Computed values

According to HSE, GaAl2PAs2 [P3m1] (ε_biax = -3.6% in the (0001) plane) has a calculated Eg of 1.55 eV.

At the r²SCAN level, a 2D slab of HfTiS2Se2 (uniaxial Δa/a0 = +1.5%, with a the shortest lattice vector) shows a lattice constant a of 3.664 angstrom, a lattice parameter b of 6.218 angstrom, an average nearest-neighbor distance of 2.507 angstrom, a vertical distance between the top and bottom atoms of 2.962 angstrom, a shortest center-to-vertex distance in the S coordination polyhedron of 2.457 angstrom and a longest S bond length in the first coordination shell of 2.514 angstrom.

At the GGA-PBE level, CaCuO2 [P4/mmm] shows an E_form of -1.74 eV atom⁻¹.

At the r²SCAN level, Cs2TiPCl [P-6m2] shows a magnetic moment per atom of 0.38 μB per atom.

Experimentally, MnGe (P213) has an ordered moment of 1.81 μB (for Mn, in a model of a helix of constant moment, at 1.8 K, by neutron diffraction, on a powder). At the GGA-PBE level, MnGe [P213] (+1.5% biaxial strain in the (001) plane, other dimensions held) shows a DOS within ~0.2 eV of EF of 0.387 states/eV per atom, a spin polarization ratio near the Fermi energy of -41.22 % and a maximum spin magnetic moment on a single atom of 2.372 μB.

At the GGA-PBEsol level, ScAlIn2N4 [P2/m] shows a mean atomic volume of 11.2 Å³ per atom.

According to GLLB-SC, GaAl2Sb3 [P3m1] has an electron band mass of 0.06 m0.

According to GGA-PBEsol, bcc tungsten (under biaxial strain of -1.5% in the (110) plane, other dimensions fixed) has a DOS within ~0.2 eV of EF of 0.450 states/eV per atom, an average vF of 8.496 10⁵ m/s, a ΔE vs. the undeformed cell of 17.42 meV per atom and an average in-plane stress (tensile positive) of -12.31 GPa.

According to GGA-PBE, Fe2PdNiB2 [Fmm2] (at the lattice parameters of Fe2CoNiB2) has an average nearest-neighbor distance of 2.125 angstrom and an average Pd-site bond length (15 nearest neighbors) of 2.488 angstrom.

At the GGA-PBEsol level, Ta3Cu [Pm-3m] shows a DOS within ~0.2 eV of EF of 1.117 states/eV per atom and an average vF of 3.796 10⁵ m/s.

At the GGA-PBEsol level, HfZrC2 [P4/mmm] (-3.6% uniaxial strain along [001], other dimensions held) shows a frequency of the lowest Γ-point optical mode (negative values denote imaginary frequencies) of 201.6 cm-1.

According to MACE-MPA-0 (machine-learned potential), Li2TaNbO6 [R-3] has a C44 of 105.3 GPa, a VRH Poisson's ratio of 0.225, an aggregate compressional wave velocity VP of 6.817 km s⁻¹, a shear sound speed (polycrystalline) of 4.063 km s⁻¹ and a ΘD (elastic) of 601.7 K.

According to DFT-LDA, rutile molybdenum dioxide [P4_2/mnm] (-1% [110] uniaxial strain) has a magnetic moment per atom of 0.54 μB per atom.

At the PET-OMAD-S (machine-learned potential) level, SnPbSe2 [P4/nmm] (remark: without LO-TO splitting) shows a maximum zone-center phonon frequency (no LO-TO splitting) of 127 cm-1.

According to PBE+U, MnGaB3O7 [Cmme] has a magnetic moment per atom of 0.00 μB per atom.

At the revPBE level, ZnFe2S4 [Fd-3m] (remark: doubtful: it includes the strain energy of another functional's geometry) shows an E_form of -0.33 eV atom⁻¹.